First-principles data

Formula; Space group; System; Method; Remark; Result; experimental value
MoSTe; -; isolated sheet, double layer, 180° relative rotation, S facing a hollow of the other layer; DFT (LDA); doubtful; electron affinity 3.55 eV; -
IrCo2Pt; C2/m; -; DFT (PBEsol); -; mean distance from Ir to its 12 nearest neighbours 2.613 Å; -
SnPbSTe; Pm, monoclinic; 4:4 superlattice; DFT (PBE); -; "density 6.240 g/cm³; mean distance to the nearest neighbour 2.856 Å; lattice constant a 4.593 Å; lattice constant b 4.362 Å; lattice constant c 25.85 Å; β of the conventional cell 93.42 °"; -
NaAgSe; P4/mmm, tetragonal; 2:2 superlattice; rSCAN; doubtful: it includes the strain energy of another functional's geometry; energy of formation -0.65 eV/atom; -
NbS2; -; sheet; PBE+D2; -; density of states within about 0.2 eV of the Fermi level 0.598 states/eV per atom; -
hcp Cd; P63/mmc; -; r2SCAN+D3(BJ); -; volume 20.9 Å³/atom; volume = 21.59 Å³/atom (diffraction)
Bi₂Se₂Te; -; isolated sheet, 2L, parallel orientation, Se eclipsing Se; HSE06@PBE; -; ionization energy 6.02 eV; -
M-type LuTaO₄; -; -; DFT (PBE); -; mean distance from Lu to its 8 nearest neighbours 2.323 Å; -
YLuO3; P3m1; 3 + 3 superlattice; mBJ; -; hole mass (harmonic mean over directions) 1.216 m_e; -
NaLiSb2Se4; P21/m; 2 + 2 superlattice; DFT (PBE); -; hole mass (harmonic mean over directions) 0.403 m_e; -
PbMgSe₂; P6₃mc, hexagonal; -; MS2; -; energy of formation -0.78 eV/atom; -
Sb₂Se₂Te; -; isolated sheet, bilayer, 180° twist, Se on top of Sb; DFT (r2SCAN); doubtful; ionization energy 4.64 eV; -
SnPtSe₂S₂; Cm, monoclinic; 1:1 superlattice; DFT (PBEsol); doubtful: it includes the strain energy of another functional's geometry; energy of formation -0.40 eV/atom; -
FeCoPt₂B₄; Pm, monoclinic; -; DFT (LDA); -; mean distance from Pt to its 4 nearest neighbours 2.201 Å; -
Zr₃Nb₃Hg₂; R32, rhombohedral; 1:1 superlattice; DFT (PBEsol); doubtful; density of states within about 0.4 eV of the Fermi level 1.014 states/eV per atom; -
HfSTe; -; isolated sheet, parallel bilayer, S-on-Te stacking; DFT (r2SCAN); -; electron affinity 5.25 eV; -
CoNiAsP; P-3m1; 2 + 2 superlattice; DFT (PBEsol); -; density of states within about 0.4 eV of the Fermi level 0.604 states/eV per atom; -
Y2Te2Se; -; sheet; r2SCAN+D3(BJ)-ATM; -; calculated smallest direct gap 1.981 eV; -
NbSe₂; -; isolated sheet, 180°-twisted bilayer, Se-on-Se stacking; PBE+D3(BJ); -; "density of states within about 0.2 eV of the Fermi level 0.888 states/eV per atom; binding energy of the two layers 0.400 J/m²"; -
TaS₂; -; isolated sheet; rSCAN; -; density of states within about 0.2 eV of the Fermi level 0.725 states/eV per atom; -
CdAg; P6̄m2, hexagonal; 3:3 superlattice; DFT (LDA); -; volume 17.6 Å³/atom; CdAg (Pm-3m): volume = 18.46 Å³/atom (diffraction)
SnSb₂Te₄; -; isolated sheet, parallel bilayer, Te-on-Sb stacking; rev-vdW-DF2; -; "lattice constant a 4.338 Å; mean distance to the nearest neighbour 3.076 Å; height between the outermost atoms 25.40 Å; spacing of the two layers' centres 14.23 Å"; -
ZrWSn₂S₈; C2/m, monoclinic; -; DFT (LDA); -; volume 21.7 Å³/atom; -
PbHgTe₂; -; isolated sheet, 2L, parallel orientation, Te eclipsing Te; r2SCAN+D3(BJ); doubtful; electron affinity 4.69 eV; -
cubic perovskite SrTaO₃; -; -; RPBE; doubtful; density of states within about 0.4 eV of the Fermi level 0.224 states/eV per atom; -
HfZrV₂Re₂; Imm2, orthorhombic; 1:1 superlattice; DFT (LDA); -; density of states within about 0.4 eV of the Fermi level 0.647 states/eV per atom; -
ZrSnS₄; C2/m, monoclinic; -; r2SCAN+rVV10; -; calculated band gap 0.32 eV; -
zinc-blende GaAs; F-43m; -; DFT (LDA); -; "Vickers hardness (empirical estimate) 6.710 GPa; longitudinal speed of sound in a polycrystal 5.014 km/s; transverse speed of sound in a polycrystal 2.874 km/s; elastic Debye temperature 337.6 K"; Vickers hardness = 7.5 GPa (sphalerite, 50 g load), longitudinal speed of sound = 5.09 km/s (298 K), transverse speed of sound = 3.35 km/s (single crystal, 300 K, piezoelectrically active shear mode), Debye temperature = 345 K (cubic, 300 K)
1T-NiTe₂; -; -; MACE-MPA-0 (machine-learned potential); -; energy of formation -0.26 eV/atom; formation enthalpy = -21 kcal/mol (298 K)
CuPt-ordered GaAlAs₂; R3m, rhombohedral; -; DFT (PBEsol); doubtful: it includes the strain energy of another functional's geometry; energy of formation -0.36 eV/atom; -
ScGaAlBP4; P1; 2 + 2 superlattice; DFT (PBE); -; energy of formation -0.41 eV/atom; -
YGaN₂; P3m1, trigonal; -; DFT (PBEsol); -; "lattice constant a 3.520 Å; lattice constant c 5.450 Å; density 5.300 g/cm³; mean distance to the nearest neighbour 2.020 Å; mean distance from Ga to its 4 nearest neighbours 2.049 Å"; -